Computed values

## rhombohedral CaMnO4Se (R-3)
r²SCAN+U results
calculated band gap: 2.40 eV

## orthorhombic Fe2HoSiC (Cmcm)
r2SCAN results
remark: 4f levels left out
calculated band gap: 0.00 eV

## orthorhombic WTi3N6 (Fdd2)
r2SCAN results
calculated band gap: 0.00 eV

## monoclinic Mg3La2Ge3 (C2/m)
r2SCAN results
calculated band gap: 0.00 eV

## rhombohedral SnCdLu6O12 (R3)
HSE06 results
calculated band gap: 4.81 eV

## rhombohedral ScY2O3N (R3m)
HSE06 results
calculated band gap: 3.66 eV

## monoclinic Zr2GaMn2YN6 (Cm)
HSE06 results
calculated band gap: 2.69 eV

## orthorhombic AlFeGe2 (Cmmm)
r2SCAN results
calculated band gap: 0.00 eV

## CaSc2O4 (Pmmn)
HSE06 results
calculated band gap: 5.34 eV

## MgZr(BO3)2 (P312)
HSE06 results
calculated band gap: 6.23 eV

## Cu2HfO4 (P-1)
r2SCAN results
calculated band gap: 0.70 eV

## monoclinic RuCa2O5 (P2_1/c)
HSE06 results
calculated band gap: 1.34 eV

## monoclinic TaCu4O4 (P2_1/c)
r2SCAN results
calculated band gap: 0.40 eV

## NaCaY2Mn2Zr2O12 (Cc)
HSE06 results
calculated band gap: 1.49 eV

## Mg2MnRuN4 (P21/m)
r2SCAN results
calculated band gap: 0.54 eV

## Al4As2Se3 (Cc)
r²SCAN+rVV10 results
calculated band gap: 1.93 eV

## rock-salt SrO (Fm-3m)
r2SCAN results
calculated band gap: 3.80 eV
lab value: band gap = 5.7 eV

## rhombohedral GaSiO2 (R-3m)
r2SCAN results
calculated band gap: 0.00 eV

## corundum-type Nb2Mg4O9
HSE06 results
calculated band gap: 5.27 eV

## monoclinic BF3 (P2_1/c)
GW (G0W0@r²SCAN) results
calculated band gap: 14.50 eV

## orthorhombic MgBaSb2 (Pnma)
HSE06 results
remark: without spin-orbit coupling
calculated band gap: 0.00 eV

## tetragonal CuPd2NiCo (I4mm)
r2SCAN results
calculated band gap: 0.00 eV

## FeO (C2/c)
HSE06 results
calculated band gap: 2.29 eV

## BeGa2Te2 (I-4m2)
r²SCAN+rVV10 results
calculated band gap: 0.00 eV